Computed values

Calculations on a sheet of ordered In<sub>0.5</sub>Ga<sub>0.5</sub>Se (double layer, interlayer rotation 180°, Se at the In top site) with r2SCAN+rVV10 yield a calculated lowest direct band-gap energy E<sub>dir</sub> of 1.480 eV.

With PBEsol, we obtain for indium aluminum oxide (InAlO<sub>3</sub>) [P6<sub>3</sub>/mmc] a hole effective mass (harmonic mean over directions) of 1.436 m0.

With PBEsol, we obtain for zirconium tantalum nitride (ZrTaN<sub>2</sub>) [C2/m] a volume of 11.1 A^3/atom.

Calculations on iron nickel boride (FeNiB<sub>2</sub>) [Amm2] with PW91 (remark: doubtful: it includes the strain energy of another functional's geometry) yield an E<sub>form</sub> of -0.29 eV/atom.

Calculations on a sheet of GaGeSbTe<sub>4</sub> with LDA yield a calculated band-gap energy of 0.00 eV.

With PET-OMat-S+D3(BJ) (machine-learned potential), we obtain for a sheet of SSeW (bilayer, 0° twist, S atop W) an interlayer binding energy E<sub>b</sub> of the two sheets of 0.531 J m-2.

Calculations on a sheet of gallium telluride (GaTe) with PBE+D3(BJ) yield an IP of 5.32 eV.

Calculations on AsB<sub>4</sub>N<sub>2</sub>P [R3m] ((1+1) SL) with PET-OMat-S (machine-learned potential) yield a volume of 9.3 A^3/atom.

Calculations on WTeO6 [R32] (2 + 2 superlattice) with PBEsol yield a volume of 12.3 A^3/atom.

Calculations on Mg<sub>3</sub>O<sub>2</sub>S [P-3m1] with SCAN (remark: doubtful: it includes the strain energy of another functional's geometry) yield an E<sub>form</sub> of -2.38 eV/atom.

With r²SCAN, we obtain for wurtzite indium antimonide a unit-cell parameter a of 4.624 Å, a lattice constant c of 7.612 Å, a volumetric mass density of 5.574 g/cm^3, a mean nearest-neighbor separation of 2.837 Å and an average distance between In and its 4 nearest neighbours of 2.839 Å. As measured, InSb (P63mc) has a = 4.571, c = 7.522 Å (nanostructure, X-ray diffraction). As measured, InSb (zincblende, F-43m) has a density of 5.8 g/cm³ (300 K).

With AM05, we obtain for C<sub>4</sub>HfNbTa<sub>2</sub>V<sub>2</sub> [Pm] ((1+1) SL) a calculated band-gap energy of 0.00 eV.

With PBEsol, we obtain for Al<sub>2</sub>AsGaInP<sub>2</sub>Sb [Pm] ((2+2) SL) (remark: doubtful: the gap is so narrow that the bands may be inverted) a hole effective mass (harmonic mean over directions) of 0.159 m0.

Calculations on GeNiPtRu<sub>2</sub>Si<sub>3</sub> [Pm] ((2+2) SL) with PBE yield an E<sub>form</sub> of -0.54 eV/atom.

Calculations on W6ReMo [P2/m] (1 + 1 superlattice) with revPBE yield an electronic density of states near the Fermi level (within about 0.4 eV) of 0.613 states/eV per atom.

With PET-OMat-S (machine-learned potential), we obtain for a sheet of GeSb<sub>2</sub>Se<sub>4</sub> (remark: doubtful: it includes the strain energy of another functional's geometry) an E<sub>form</sub> of -0.23 eV/atom.